Calculated properties

## MgZn2Se3 [Cmc21]
HSE06 results
calculated direct band gap: 2.88 eV

## Be4Mn2B2O11 [Cc]
HSE06 results
calculated direct band gap: 3.06 eV
density: 3.90 g/cm³
energy relative to the most stable decomposition products: 75 meV per atom

## Ir(NO2)3 [R3]
HSE06 results
calculated direct band gap: 4.29 eV

## SrCoO2 [I-42d]
r²SCAN+U results
calculated direct band gap: 2.93 eV

## BeCN2 [Pca21]
HSE06 results
calculated direct band gap: 3.05 eV

## Ag2SiO3 [P212121]
HSE06 results
calculated direct band gap: 2.01 eV
calculated band gap in the presence of spin-orbit coupling: 2.00 eV

## CeSi2O6 [P-31m]
HSE06 results
calculated direct band gap: 3.33 eV

## Be4Ga2Ge3SiN10 [P21]
r²SCANh results
calculated direct band gap: 4.85 eV
density: 4.98 g/cm³
energy relative to the most stable decomposition products: 19 meV per atom

## Na3GaAs2 [Ibam]
HSE06 results
calculated direct band gap: 1.39 eV

## Zn4Te3Se [I-42m]
HSE06 results
calculated direct band gap: 2.16 eV
calculated band gap in the presence of spin-orbit coupling: 1.89 eV

## Fr4SnTe4 [P-43n]
HSE06 results
calculated direct band gap: 2.32 eV

## Cu3AlP2 [I-42d]
r²SCAN+rVV10 results
calculated direct band gap: 0.53 eV

## BN [P63/mmc]
HSE06 results
calculated direct band gap: 6.08 eV
measured: BN (hexagonal (layered), P63/mmc): smallest direct gap = 6.42 eV (film, 300 K, photocurrent excitation spectroscopy)

## LiGdHfO4 [P4122]
r²SCAN results
calculated direct band gap: 4.45 eV

## KLiNb2O4 [P-3m1]
HSE06 results
calculated direct band gap: 2.34 eV
calculated band gap in the presence of spin-orbit coupling: 2.28 eV

## BiHg3TeS3Br [P63mc]
r²SCAN+rVV10 results
calculated direct band gap: 1.89 eV